DFT results

Task: estimate the r²SCAN result for the (0001) surface of hexagonal germanium dioxide.
Answer: surface energy 0.8 J/m2

Task: estimate the r²SCAN result for Mg4VO5 (I4/m).
Answer: volume 9 Å³/atom

Q: What does r²SCAN give for the (111) surface of cubic distrontium silicide?
A: The surface energy is 0.5 J/m2.

Task: estimate the r²SCAN result for V₈C₇ (Fmmm) (no spin).
Answer: formation energy -0.6 eV/atom

Q: What does r²SCAN give for WMoN₄ (P1)?
A: The magnetic moment is 0.0 μB/atom.

Q: What does r2SCAN+rVV10 give for AgAu6Zn2Al (P4/mmm)?
A: The magnetic moment is 0.0 μB/atom.

Q: What does r2SCAN+U+rVV10 give for Sn₂VO₆ (P2₁/c)?
A: The volume is 11 Å³/atom.

Q: What does HSE06 give for KBaTaReO₆ (F4̄3m)?
A: The volume is 13 Å³/atom.

Q: What does r2SCAN+U give for SrCuCrF₆ (P2₁)?
A: The formation energy is -3.0 eV/atom.

Q: What does the learned potential PET-MAD, at its own relaxed structure and not DFT's give for monoclinic nitrogen dioxide (P2₁/c)?
A: The volume in a learned potential, at its own relaxed structure is 13.53 Å³ per atom, the formation energy in a learned potential, at its own relaxed structures is -0.176 eV per atom and the energy above rivals in a learned potential, at its own relaxed structures is -51 meV per atom.
In experiments on it, the volume is 13.54 Å³/atom (228 K, diffraction).

Q: What does r²SCAN give for Sc2Mo3Mn4Al3C6 (P-62m)?
A: The volume is 12 Å³/atom.

Q: What does r²SCAN give for SrMgIn₂O₅ (P2₁)?
A: The magnetic moment is 0.0 μB/atom.

Q: What does r²SCAN give for NbV₂Ga (P4₂/mmc)?
A: The density is 7.15 g/cm³, the energy above competing phases is 94 meV/atom, the cohesive energy is 4.85 eV/atom and the states at Fermi level is 0.64 per eV per atom.

Task: estimate the r2SCAN+U+rVV10 result for SnMo2O6 (Pmn21).
Answer: volume 12 Å³/atom

Task: estimate the r2SCAN+rVV10 result for Na15Nd12Bi7O36 (P1).
Answer: density 6.21 g/cm³ and energy above competing phases 60 meV/atom

Task: estimate the r²SCAN result for MgNb₂Si (P4bm).
Answer: density 5.46 g/cm³, energy above competing phases 144 meV/atom, cohesive energy 5.16 eV/atom and states at Fermi level 0.54 per eV per atom

Q: What does HSE06 give for magnesium telluride (MgTe) (F4̄3m)?
A: The theoretical least direct gap is 3.33 eV.
Experiment gives it a band gap of 3.6 eV.

Q: What does r²SCAN give for BaSrCrRuO₆ (P6₃mc)?
A: The magnetic moment is 0.4 μB/atom.

Task: estimate the r2SCAN+U result for NiVO₃ (Cc).
Answer: magnetic moment 0.0 μB/atom

Task: estimate the rev-vdW-DF2 result for SnGeS₃ (P2₁/m).
Answer: energy above competing phases 38 meV/atom

Q: What does r2SCAN+rVV10 give for Pb₃ZrO₅ (Pca2₁)?
A: The formation energy is -2.1 eV/atom.

Task: estimate the r²SCAN result for Sc₄Mg₃Ag₃ (P6₃/mmc).
Answer: volume 21 Å³/atom

Task: estimate the HSE06 result for InAlN2 (Pna21).
Answer: formation energy -0.7 eV/atom

Task: estimate the r²SCAN result for Ag3ScGeO5 (Cm).
Answer: volume 13 Å³/atom